Computed values

SrMgSi3 in I-4m2, #119 by GGA-PBEsol -> volume per atom 20.5 Å³ per atom
NbRe3 in P42/mmc, #131 by HSEsol+SOC -> volume per atom 15.1 Å³ per atom
BaAg2Ge3 in P6/mmm, #191 by HSE -> volume per atom 22.3 Å³ per atom
TiZr3Ga2 in Fmm2 by GGA-PBEsol -> volume per atom 18.8 Å³ per atom
Al3NPAs in P3m1, #156, biaxial ε∥ = +1%, (11-20) plane by r²SCAN -> volume per atom 17.8 Å³ per atom
ZnZrO3 in R-3, #148 by LDA+U -> volume per atom 11.2 Å³ per atom
Rh2Fe3 in I4/mmm, #139 by PET-OMat-S (machine-learned potential) -> volume per atom 13.2 Å³ per atom
ZrVSb in I4/mmm by HSE -> volume per atom 19.1 Å³ per atom
CaThI2Br4 in C2 by PET-MAD-S 1.6+D3(BJ) (machine-learned potential) -> volume per atom 38.8 Å³ per atom
NiAs-type RhBi in P63/mmc, #194 by HSE -> volume per atom 20.6 Å³ per atom; vs lab value: volume 20.55 Å³/atom (diffraction)
Mg2V2O7 in C2/m, #12, biaxial ε∥ = -1%, (100) plane by r²SCAN -> volume per atom 11.9 Å³ per atom; vs lab value: unstrained Mg2V2O7 (P-1): volume 12.13 Å³/atom (diffraction)
Ru2AgCu3 in Amm2, #38, pressurized to 1.5 GPa by r²SCAN -> volume per atom 13.3 Å³ per atom
Tl6WO12 in R-3, #148 by SevenNet-0 (machine-learned potential) -> volume per atom 14.3 Å³ per atom
Ta2WTi in Fm-3m by LDA+SOC -> volume per atom 16.3 Å³ per atom
RhPt2Zn in Cmmm by rev-vdW-DF2 -> volume per atom 14.6 Å³ per atom
SrLa2S2F4 in I4/mmm, #139, biaxial ε∥ = +1%, (001) plane by HISS+SOC -> volume per atom 18.2 Å³ per atom
Zn2HgAsI3 in Pm by r²SCAN -> volume per atom 34.8 Å³ per atom
Mg3Zn3S4Se2 in P3m1, #156 by WC -> volume per atom 21.9 Å³ per atom
TaRu3 in P63/mmc by DFT-LDA -> volume per atom 14.1 Å³ per atom
Pd8B3C in P422, #89 by vdW-DF2 -> volume per atom 13.3 Å³ per atom
Rb2InBiI6 in R-3, #148 by PET-MAD-S 1.6+D3(BJ) (machine-learned potential) -> volume per atom 46.2 Å³ per atom
LaYRhGe in Amm2, #38 by MS-B86bl -> volume per atom 23.8 Å³ per atom
Mo2ZrN in Cmmm, #65 by HSE -> volume per atom 14.5 Å³ per atom
ZnAgAsO4 in Cmcm, #63 by GGA-PBEsol -> volume per atom 12.0 Å³ per atom
Ti5Al2 in C2/m, #12, pressurized to 3 GPa by DFT-LDA -> volume per atom 15.3 Å³ per atom
Pd7Au in Fm-3m, #225 by r²SCAN -> volume per atom 15.2 Å³ per atom
Ti3NbZn2 in P4/mmm by r²SCAN -> volume per atom 16.1 Å³ per atom
Zn2HfO4 in Imma, #74 by r²SCAN+rVV10 -> volume per atom 11.6 Å³ per atom
Ru4NiPdAl4 in Amm2 by BEEF-vdW -> volume per atom 13.7 Å³ per atom
InAl3AsSb3 in Pm, #6 by r²SCAN+D3(BJ) -> volume per atom 28.6 Å³ per atom
ZrGeO4 in Cmmm, #65, biaxial ε∥ = -1.5%, (010) plane by rigid-ion Morse (force field) -> volume per atom 10.8 Å³ per atom; vs lab value: unstrained ZrGeO4 (I41/a): volume 10.41 Å³/atom (diffraction)
La2S2HF in P-6m2, #187 by GGA-PBEsol -> volume per atom 18.2 Å³ per atom